First-principles data

r²SCAN run on Sr-Au-Sn compound SrAu3Sn in P4/nmm finished: N(E) within ~0.2 eV of E_F = 0.413 states/eV per atom
r²SCAN run on Ir3Si2 in P-3m1, +1% biaxial strain in the (0001) plane finished: N(E) within ~0.2 eV of E_F = 0.194 states/eV per atom, strain energy per atom = 3.090 meV atom⁻¹, half-trace of the in-plane stress tensor (compression negative) = 3.517 GPa
LDA run on ordered PbSi0.25Ge0.75 in Pmm2 finished: N(E) within ~0.2 eV of E_F = 0.474 states/eV per atom
mBEEF run on B2 VRu finished: N(E) within ~0.2 eV of E_F = 1.566 states/eV per atom, average Fermi velocity = 3.277 10⁵ m/s
r²SCAN run on RhCu6 in Fmmm finished: N(E) within ~0.2 eV of E_F = 0.502 states/eV per atom
optB86b-vdW run on rhombohedral Cr2Se3 in R-3, -1% (0001) biaxial strain finished: N(E) within ~0.2 eV of E_F = 0.219 states/eV per atom, spin polarization near the Fermi level = 79.18 %, maximum spin magnetic moment on a single atom = 2.974 Bohr magnetons; vs experiment: unstrained Cr2Se3 (R-3): ordered moment = 2.6 μB (for Cr, 6.5 K, quoted from the magnetic structure study of Adachi et al.)
HSEsol run on yttrium chromium boride (Y2Cr2B3) in C2/m finished: N(E) within ~0.2 eV of E_F = 0.389 states/eV per atom
LDA run on CaCoNiSn2 in I-4m2 finished: N(E) within ~0.2 eV of E_F = 0.777 states/eV per atom, spin polarization near the Fermi level = -7.55 %, G_VRH = 18.71 GPa, Young's modulus (Voigt–Reuss–Hill average) = 52.41 GPa, second-order elastic constant C11 = 115.7 GPa, second-order elastic constant C12 = 55.52 GPa
GGA-PBEsol run on NbPtCu4 in F-43m, +3.6% biaxial strain in the (001) plane finished: N(E) within ~0.2 eV of E_F = 0.614 states/eV per atom, strain energy per atom = 31.48 meV atom⁻¹, half-trace of the in-plane stress tensor (compression negative) = 10.48 GPa
rSCAN run on Nb-Ru-Ni compound NbRu2Ni in P4/mmm finished: N(E) within ~0.2 eV of E_F = 0.792 states/eV per atom, average Fermi velocity = 4.472 10⁵ m/s
MS0 run on indium phosphide (InP) in Pm-3m finished: N(E) within ~0.2 eV of E_F = 0.551 states/eV per atom, average Fermi velocity = 9.753 10⁵ m/s
HSE12 run on Co-Pt-Ni compound CoPtNi2 in I-4m2 (remark: doubtful: the run may have ended in a false, metastable or unconverged electronic or spin state) finished: N(E) within ~0.2 eV of E_F = 0.386 states/eV per atom, spin polarization near the Fermi level = -55.38 %